Within vdW-DF3-opt1, PdCu2Al (space group P4/mmm) is found to have a volume of 12.8 Å³ per atom.

Within HSE06, NbCo₅ (space group F-43m) (at 6 gigapascals) is found to have a computed band gap of 0.00 eV.

Within LDA, Ca₂In₂S₅ (space group P-3m1) ((0001) biaxial strain, ε = -1.6%) is found to have a volume of 23.4 Å³ per atom.

Within PBEsol, CaTiCu₂Ge (space group I-4m2) is found to have a phonon-limited resistivity at 300 K of 54.4 μΩ cm.

magnesium peroxide (MgO₂) (space group Pa-3) (-4.5% biaxial strain in (001), no Poisson relaxation) was studied in HISS, where its computed smallest direct gap equals 8.505 eV, its energy relative to the unstrained cell equals 48.47 meV/atom and its mean in-plane stress, positive in tension equals -20.70 GPa. Experiment gives MgO2 (Pa-3) an optical gap of 4.41 eV (nanostructure, UV-Vis absorption).

Within vdW-DF-cx, B2 PdCu (space group Pm-3m) is found to have a volume of 13.1 Å³ per atom. In the lab, it shows a volume of 13.34 Å³/atom (diffraction).

Within PBEsol, CsHgZn₃As₃ (space group Pmm2) is found to have a formation energy of -0.18 eV per atom.

WRuNi₂ (space group I-4m2) was studied in PBEsol+SOC, where its density of states within about 0.2 eV of the Fermi level equals 0.890 states/eV per atom.

Within LDA, InAlPAs (space group Pmm2) (lattice parameters set to InGaPAs values) is found to have a computed band gap of 0.85 eV.

BaGeF₄ (space group Amm2) was studied in PBEsol, where its elastic Debye temperature equals 225.9 K.

Ga₂C (space group P6₃/mmc) was studied in TM, where its volume equals 13.4 Å³ per atom.

Within HISS, ZnCd5S4Se2 (space group Cm) is found to have a computed smallest direct gap of 2.373 eV.

Within HSE06, Cs₃CuF₆ (space group P-1) is found to have a formation energy of -2.39 eV per atom.

zirconium germanate (ZrGeO₄) (space group I4₁/amd) was studied in PBEsol, where its bulk modulus equals 205 GPa. Measurements on ZrGeO4 (I41/a) find a bulk modulus of 238 GPa (high-pressure angle-dispersive powder X-ray diffraction).

Within PBEsol, NaGaIn₂Cl₆ (space group R-3) is found to have a bulk modulus of 19 GPa.

Within r2SCAN, Sc₄In₃N₇ (space group R3m) (-4.5% strain applied along the [0001] axis) is found to have a mean transverse strain of 0.983 %.